First-principles data

MoNbS8Zr2 [Imm2] / rVV10 / E_form: -1.24 eV per atom
AuCu2InSe4Ti [P-42m] / PET-OMat-S (machine-learned potential) / second-order elastic constant C11: 58.02 GPa / second-order elastic constant C12: 29.22 GPa / second-order elastic constant C13: 32.09 GPa / second-order elastic constant C33: 63.70 GPa / second-order elastic constant C44: 0.21 GPa
trirutile zinc tantalate / DFT-PBEsol / atomic volume: 11.5 Å3/atom; vs experiment: ZnTa2O6 (Pbcn): volume = 11.32 Å³/atom (diffraction)
ruthenium monophosphide (RuP) [Pnma], under 4 GPa / optB88-vdW / calculated E_gap: 0.00 eV
1T-VSe2 [P-3m1], at 0.5 GPa / HSE06+D3(BJ) / net magnetization: 0.34 μB per atom
MoO8Ta2 [Cmm2] / optB88-vdW / harmonic mean of the directional hole effective masses: 2.287 m_e
niccolite (nickel arsenide) / WC / DOS within ~0.2 eV of E_F: 0.571 states/eV per atom / average electron speed at the Fermi level: 5.463 10⁵ m/s
CsScS2 [R-3m] / r2SCAN0 / calculated E_gap: 3.60 eV